Task: estimate the DFT (PBEsol) result for NaSbN2 (R-3m).
Answer: shear modulus (Hill average) 75.52 GPa, Young's modulus (Hill average) 184.2 GPa, elastic constant C11 311.5 GPa, elastic constant C12 72.90 GPa and elastic constant C13 28.69 GPa

Q: What does DFT (PBEsol) give for MgScCuP2 (P3m1)?
A: The elastic constant C33 is 57.56 GPa, the elastic constant C44 is 42.35 GPa, the Poisson's ratio (Hill average) is 0.222, the longitudinal speed of sound in a polycrystal is 5.707 km/s, the transverse speed of sound in a polycrystal is 3.412 km/s and the elastic Debye temperature is 436.1 K.

Q: What does DFT-LDA give for BeZnHg4TeSe5 (Cm)?
A: The calculated band gap is 0.0 eV.

Q: What does DFT (PBEsol) give for LiLaOS (P4/nmm)?
A: The calculated smallest direct gap is 3.072 eV.

Q: What does HSE06+D3 give for Mg2ZnI6 (C2/m)?
A: The density is 4.662 g/cm³, the mean distance to the nearest neighbour is 2.880 Å, the lattice constant a is 18.48 Å, the lattice constant b is 4.117 Å, the lattice constant c is 8.523 Å and the β of the conventional cell is 106.0 °.

Task: estimate the DFT (PBEsol) result for Ca4CdTe5 (I4/mmm).
Answer: volume 30 Å³/atom

Task: estimate the DFT-LDA result for Zn2OS (I-42d).
Answer: energy of formation -1.3 eV/atom

Q: What does PET-OMat-S (machine-learned potential) give for ordered InAs0.8Sb0.2 (I-4)?
A: The lowest optical phonon at the zone centre (negative if imaginary) is 53.56 cm⁻¹.

Task: estimate the DFT (PBEsol) result for KLiCdSe2 (P3m1).
Answer: hole mass (harmonic mean over directions) 0.462 m_e, shear modulus (Hill average) 17.14 GPa, Young's modulus (Hill average) 43.31 GPa, elastic constant C11 57.78 GPa and elastic constant C12 22.32 GPa

Q: What does DFT (PBEsol) give for PbCdSn2TeSe3 (Pmmm)?
A: The calculated band gap is 0.0 eV.

Q: What does r2SCAN meta-GGA give for GaN (remark: without LO-TO splitting)?
A: The top optical phonon is 697 cm-1.
Experimentally, GaN (P63mc) has a highest zone-centre phonon of 692 cm⁻¹ (300 K, inelastic x-ray scattering).

Q: What does DFT (PBEsol) give for NaLi3H4Se4 (C2)?
A: The bulk modulus is 16 GPa.

Task: estimate the r2SCAN meta-GGA result for La2Rh3Ni (R-3m).
Answer: resistivity from phonons at 300 K (in the basal plane) 30.15 μΩ cm, resistivity from phonons at 300 K (along c) 35.14 μΩ cm, electron-phonon coupling constant λ 0.274 and electrons' mean free path at 300 K 5.998 nm

Task: estimate the r2SCAN meta-GGA result for IrPt2Ag (Pmmm) (on the lattice of IrPt2Cu).
Answer: lowest optical phonon at the zone centre (negative if imaginary) 108.6 cm⁻¹

Q: What does HSE06 hybrid DFT give for Sc3MgO (Pm-3m)?
A: The bulk modulus is 91 GPa.

Task: estimate the HSE06+D3(BJ) result for VTe2 (P-3m1) (+1.2% shear strain between [1-100] and [0001]).
Answer: calculated band gap 0.0 eV

Task: estimate the r2SCAN meta-GGA result for Mg2HfTiN4 (P2/m) (+1% uniaxial strain along [001]).
Answer: volume 11 Å³/atom

Q: What does r2SCAN+D3(BJ)-ATM give for Sc6RhP2 (P-62m)?
A: The density of states within about 0.2 eV of the Fermi level is 1.263 states/eV per atom.

Task: estimate the r2SCAN meta-GGA result for TiWGe (P4/nmm).
Answer: energy of formation 0.0 eV/atom

Q: What does r2SCAN meta-GGA give for MgHgZn2Te4 (P3m1)?
A: The hole mass (harmonic mean over directions) is 0.233 m_e.

Q: What does rev-vdW-DF2 give for MgTe (R-3m) (+1% biaxial strain in the (0001) plane, other dimensions held)?
A: The energy relative to the unstrained cell is 1.576 meV/atom and the mean in-plane stress, positive in tension is 0.747 GPa.

Task: estimate the HSE06+D3 result for TeS2 (R-3m) (-3% biaxial strain in the (0001) plane).
Answer: calculated smallest direct gap 1.215 eV, energy relative to the unstrained cell 17.85 meV/atom and mean in-plane stress, positive in tension -4.056 GPa

Task: estimate the HSE06 hybrid DFT result for Rb2AcBiS4 (P2/m) (at 6 GPa).
Answer: calculated smallest direct gap 2.966 eV

Q: What does r2SCAN meta-GGA give for CdB2SiO6 (R-3) (on the lattice of CdB2GeO6) (remark: without LO-TO splitting)?
A: The top optical phonon is 1207 cm-1.

Task: estimate the AM05 result for Ta2Nb2CN (P3m1).
Answer: volume 13 Å³/atom

Task: estimate the DFT-LDA result for Mg4PdTl (I422).
Answer: density of states within about 0.2 eV of the Fermi level 0.362 states/eV per atom

Q: What does PET-OMat-S (machine-learned potential) give for LaAg5 (P6/mmm)?
A: The shear modulus (Hill average) is 20.60 GPa, the Young's modulus (Hill average) is 56.14 GPa, the elastic constant C11 is 96.48 GPa, the elastic constant C12 is 51.34 GPa, the elastic constant C13 is 54.05 GPa and the elastic constant C33 is 103.0 GPa.

Task: estimate the DFT (PBEsol) result for wurtzite CdS (P63mc) (+0.5% biaxial strain in the (11-20) plane).
Answer: energy relative to the unstrained cell 0.298 meV/atom and mean in-plane stress, positive in tension 0.403 GPa

Task: estimate the DFT (PBEsol) result for Cs2NaTaTe2Se2 (C2).
Answer: volume 37 Å³/atom

Task: estimate the MACE-MPA-0 (machine-learned potential) result for Rb6OTe2 (Fm-3m) (remark: without LO-TO splitting).
Answer: top optical phonon 285 cm-1

Task: estimate the rVV10 result for SnHgSe2 (Pmmn) (remark: doubtful).
Answer: extinction coefficient at 589 nm 3.344

Task: estimate the evGW0@r2SCAN result for HfPb2GeO8 (Cmm2) (on the lattice of HfSn2GeO8).
Answer: calculated smallest direct gap 2.207 eV